Calculated properties

crystal	space group	system	functional	result	experiment
manganese phosphorus trisulfide (MnPS3)	C2/m	-	r²SCANh	computed E_g (direct) 3.00 eV	band gap 3.0 eV
cuprous nitride (Cu3N)	Pm-3m	-	revPBE+D3	heat of formation 0.5 eV atom⁻¹	formation enthalpy 75 kJ/mol, or 0.194 eV/atom (298 K)
PtCu3	Pm-3m	-	PBEsol	heat of formation -0.1 eV atom⁻¹	formation enthalpy -43.2 kJ/mol, or -0.112 eV per atom
scheelite-type CaMoO4	I41/a	-	vdW-DF3-opt2	heat of formation -2.7 eV atom⁻¹	formation enthalpy -372.3 kcal/mol (298 K)
PbFeO(BO3)	Pnma	-	vdW-DF-cx	computed E_g (direct) 0.35 eV	-
PbVO2(SeO3)F	Pbca	-	rVV10	average volume per atom 15 Å^3/atom	volume 14.46 Å³/atom (293 K, diffraction)
AlB2-type titanium diboride	-	-	r²SCAN+D3	C33 478 GPa; C44 278 GPa; C66 314 GPa	C33 432 GPa (single crystal, dynamic resonance), C44 250 GPa (single crystal), C66 299 GPa (single crystal, 300 K, rectangular parallelepiped resonance)
platinum (Pt)	-	-	MS2	Pt spin magnetic moment m_s 0.00 μB	-
Li2ZnSnSe4	Pc	using the r²SCAN-relaxed structure	HSE06	computed VBM–CBM gap 2.6 eV	band gap 2.0 eV (monoclinic)
BaCuTeF	P4/nmm	-	LAK	computed VBM–CBM gap 1.4 eV	band gap 2.3 eV (P4/nmm, 298 K, bulk)
sodium tetrahydroborate (NaBH4)	P42/nmc	-	RPBE	G (polycrystalline average) 6.70 GPa; tensile modulus (isotropic) 17.5 GPa; Poisson's ratio (polycrystalline average) 0.305	-
indium(III) chloride (InCl3)	C2/m	-	r²SCANh	lattice parameter a 6.471 Å; b 11.197 Å; unit-cell parameter c 6.530 Å; angle between the a and c axes 108.51 deg	a = 6.415, b = 11.09, c = 6.292 Å (229.99 K, X-ray diffraction, on the paper's own axes)
cerium hexaboride (CeB6)	Pm-3m	-	LAK	Ce spin magnetic moment m_s 1.11 μB	ordered moment 0.7 μB (CaB6 type, for Ce, 1.3 K)
cubic barium fluoride	-	using the r²SCAN-relaxed structure	r²SCAN with independent particles and G0W0's gap	electronic part of the relative permittivity (ε_el) 2.14	electronic permittivity 2.1
molybdenum borocarbide (Mo2BC)	Cmcm	-	LDA	average volume per atom 10 Å^3/atom	-
rock-salt TaC	Fm-3m	-	PBE+D3	C33 780 GPa; C44 183 GPa; C66 183 GPa	C44 153 GPa (B1, single crystal, ultrasonics)
sodalite-type Ca4Al6WO16	I-43m	-	RPBE	lattice parameter a 9.544 Å	a = 9.29 Å (diffraction)
B2 LaMg	Pm-3m	-	r²SCAN+D3	lattice parameter a 3.947 Å	a = 3.963 Å (CsCl type)
cubic double perovskite barium zinc tungstate	-	-	r²SCAN	atomisation energy per atom 5.76 eV atom⁻¹	-
hafnium tin carbide MAX phase	-	-	PBE	C33 238 GPa; C44 94.5 GPa; C66 90.1 GPa	-
indium(III) phosphide (InP)	-	-	revPBE	P-wave velocity 4.64 km/s; shear-wave speed 2.62 km/s; Debye temperature 287 K	longitudinal speed of sound 5.13 km/s, transverse speed of sound 3.1 km/s (zincblende, 300 K), Debye temperature 321 K
calcia (CaO)	-	-	B3LYP	Debye temperature 663 K	Debye temperature 654 K (lime, polycrystal, 298 K, from elastic constants, 98% dense)
barringerite (diiron phosphide)	-	-	optB88-vdW	magnetic moment per atom 1.0 μ_B/atom	saturation moment per atom 0.98 μB (single crystal, 4.2 K, magnetization along the principal axes)
CrB-type yttrium monosilicide	Cmcm	-	MACE-MPA-0 (a learned potential that was trained on PBE), at its own relaxed structure and not DFT's	heat of formation -0.9 eV atom⁻¹	formation enthalpy -135 kJ/mol (298 K)
CdSc2S4	Fd-3m	-	optB88-vdW	lattice parameter a 10.783 Å	a = 10.733 Å (spinel)
thiospinel CuV2S4	-	-	PBE0	magnetic moment per atom 0.4 μ_B/atom	-
C15 GdFe2	-	-	HSE06+D3	heat of formation 0.0 eV atom⁻¹	formation enthalpy -35 kJ/mol (at 298 K, by solution calorimetry)
half-Heusler HfNiSn	F-43m	-	vdW-DF-cx	average volume per atom 18 Å^3/atom	volume 18.77 Å³/atom (diffraction)
BiMn2O5	Pbam	-	PBE+D3	electronic part of the relative permittivity (ε_el) 10.2	-
ytterbium(II) chloride (YbCl2)	Pbca	-	rev-vdW-DF2	average volume per atom 24 Å^3/atom	volume 25.61 Å³/atom (diffraction)
Sn4As3	R-3m	-	vdW-DF2	heat of formation 0.0 eV atom⁻¹	-
AgAsSe2	R-3m	-	HSEsol	heat of formation -0.1 eV atom⁻¹	AgAsSe2 (phase not stated): formation enthalpy -54.4 kJ/mol, or -0.141 eV/atom (298 K, EMF)